First-principles data

formula	symmetry	system	method	remark	result	experiment
Ag<sub>3</sub>Au<sub>2</sub>La<sub>4</sub>	P-3m1, No. 164	-	BLYP	-	mean density of states in a window of roughly ±0.2 eV centred on E<sub>F</sub> 0.805 states/eV per atom	-
yttrium titanium oxysulfide (Y<sub>2</sub>Ti<sub>2</sub>O<sub>5</sub>S<sub>2</sub>)	I4/mmm, No. 139	(101) facet, 3.7 Å film	r²SCAN+rVV10	-	ionization potential (IP) 6.11 eV	-
Pt5Pd4	Immm	-	MACE-MPA-0 (machine-learned potential)	-	compression modulus 209 GPa	-
LiBa3Ta2O9	P-3m1	-	rMS-RPBEl	-	mean density of states in a window of roughly ±0.4 eV centred on E<sub>F</sub> 0.635 states/eV per atom	-
AgGaSr<sub>2</sub>	Amm2, No. 38	(010) facet, 6.8 Å film	HISS	-	mean density of states in a window of roughly ±0.2 eV centred on E<sub>F</sub> 0.621 states/eV per atom	-
Br<sub>2</sub>O<sub>4</sub>Pb<sub>2</sub>SnTe	Amm2, No. 38	-	HSE06	-	harmonic average of the effective mass of holes over crystal directions 1.129 m_e	-
Al<sub>4</sub>CoRhRu<sub>2</sub>	R-3m, No. 166	-	r²SCAN	-	mean density of states in a window of roughly ±0.4 eV centred on E<sub>F</sub> 0.402 states/eV per atom	-
HfTiCr4	F-43m	-	r²SCAN	-	mean density of states in a window of roughly ±0.4 eV centred on E<sub>F</sub> 0.624 states/eV per atom	-
lanthanum orthoniobate (LaNbO<sub>4</sub>)	P2<sub>1</sub>, No. 4	neutral lanthanum vacancy, 24-atom cell	RS-DDH	-	calculated largest spacing between adjacent energy levels near the Fermi level 2.526 eV; calculated HOMO-LUMO gap 2.526 eV; net spin magnetic moment per cell 3 μ_B; highest spin magnetic moment among all atomic sites 0.682 μ_B	undoped LaNbO4 (monoclinic fergusonite, C2/c): band gap 4.35 eV (powder, UV-vis diffuse reflectance)
Ba<sub>3</sub>O<sub>13</sub>V<sub>4</sub>	C2/c, No. 15	bromine substitutional on oxygen (site 1 of 7), 1 in 26	r²SCAN+D3(BJ)	-	net spin magnetic moment per cell 1 μ_B; highest spin magnetic moment among all atomic sites 0.348 μ_B	-
BaV2P4O14	P-1	-	r²SCAN	-	highest spin magnetic moment among all atomic sites 1.638 μ_B	-
Pt<sub>2</sub>SrZr	P4/mmm, No. 123	(110) facet, 4.8 Å film	HSE06	-	work function 2.88 eV	-
SrPtAgGa2	P4/nmm	(100) surface, 8.8 Å film	r²SCAN+SOC	doubtful: it includes the strain energy of another functional's geometry	surface energy 0.97 J/m²	-
Hf3Zr3Ti2N8	Cm	-	v2-sregTM	-	mean density of states in a window of roughly ±0.4 eV centred on E<sub>F</sub> 0.368 states/eV per atom	-
Ta8Ru	I4/mmm	(110) surface, 13.8 Å film	MS-B86bl	doubtful: it includes the strain energy of another functional's geometry	surface energy 2.67 J/m²	-
TaPd6Cu5	Cmmm	-	PBEsol	-	mean density of states in a window of roughly ±0.4 eV centred on E<sub>F</sub> 0.364 states/eV per atom; Hill shear modulus 67.53 GPa; VRH Young's modulus 181.5 GPa; Poisson's ratio (Voigt–Reuss–Hill average) 0.344; polycrystalline longitudinal elastic wave velocity v<sub>l</sub> 4.931 km/s; v<sub>t</sub> (polycrystal) 2.404 km/s	-
Ra2Si	Fm-3m	(110) surface, 11.4 Å film	PBEsol	-	calculated band gap 0.00 eV	-
O<sub>6</sub>SeW	P312, No. 149	-	HSE06	doubtful: it includes the strain energy of another functional's geometry	ΔE<sub>mix</sub> vs. P6322 SeO<sub>3</sub> and P6322 WO<sub>3</sub> -44.05 meV/atom	-
GePdTe	P2<sub>1</sub>3, No. 198	neutral germanium on the tellurium site, 24-atom cell	MS-PBEl	-	mean density of states in a window of roughly ±0.4 eV centred on E<sub>F</sub> 0.362 states/eV per atom	-
Al<sub>5</sub>As<sub>3</sub>Ga<sub>3</sub>P<sub>5</sub>	Cm, No. 8	neutral phosphorus vacancy (site 4 of 5), 32-atom cell	HISS	-	calculated HOMO-LUMO gap 0.000 eV	-
Sr4SnP	P4/mmm	-	SevenNet-0 (machine-learned potential)	-	single-crystal elastic constant C44 4.47 GPa; Poisson's ratio (Voigt–Reuss–Hill average) 0.363; polycrystalline longitudinal elastic wave velocity v<sub>l</sub> 3.382 km/s; v<sub>t</sub> (polycrystal) 1.569 km/s; θ<sub>D</sub> from the mean sound velocity 156.3 K	-
Co<sub>3</sub>O<sub>6</sub>Rb	C2/m, No. 12	(010) facet, 12.6 Å film	PBEsol	-	average nearest-neighbour interatomic distance 1.928 Å; extent of the slab's atomic coordinates along the surface normal 11.08 Å; shortest interatomic distance 1.728 Å	-
SrRhPF	P4/nmm	In substituting for Rh, 1 in 8	LDA	doubtful: it includes the strain energy of another functional's geometry	substitution energy E<sub>sub</sub> 2.64 eV	-
Hf<sub>3</sub>Si	Pm-3m, No. 221	-	GAM	-	calculated band gap 0.00 eV	-